Calculated properties

Task: estimate the r2SCAN+SOC result for Sn₄AsBr₅ (C2/m, no. 12) (remark: doubtful: it includes the strain energy of another functional's geometry).
Answer: formation energy per atom -0.65 eV per atom

Task: estimate the HSE06 hybrid DFT result for ordered Sr₀.₅Ca₀.₅Se₃ (P4̄, no. 81) (using the SrCaS₆ cell parameters).
Answer: calculated lowest direct bandgap 2.043 eV

Task: estimate the GLLB-SC result for AlGa₂N₃ (P3m1, no. 156) (-1.5% uniaxial strain parallel to [0001]).
Answer: calculated lowest direct bandgap 3.951 eV
In experiments on AlGa2N3 (alloy, P63mc), the band gap is 4.09 eV (film, photoluminescence peak).

Q: What does r2SCAN meta-GGA give for Pb4Hg2Se4TeS (Cm) (on the lattice of Cd4Hg2Se4TeS) (remark: without LO-TO splitting)?
A: The highest Γ-point phonon frequency is 203 cm⁻¹.

Q: What does DFT (PBEsol) give for ordered Sn₀.₁₂₅Si₀.₈₇₅ (Pmm2, no. 25) (P = 0.5 GPa)?
A: The average volume per atom is 21.4 Å3/atom.

Q: What does r2SCAN meta-GGA give for MgLa2N2 (I4/mmm)?
A: The calculated E_gap is 0.00 eV.

Task: estimate the HLE17 result for Ta₂O₅ (C2/m, no. 12) (P = 3 GPa).
Answer: calculated lowest direct bandgap 2.284 eV
Measurements on Ta2O5 (Amm2) at ambient pressure find a band gap of 4.0 eV (powder, diffuse reflectance).

Task: estimate the r2SCAN+SOC result for Pt₄Sc₂Mg₂B (I4/mmm, no. 139).
Answer: DOS near EF (about ±0.2 eV) 0.433 states/eV per atom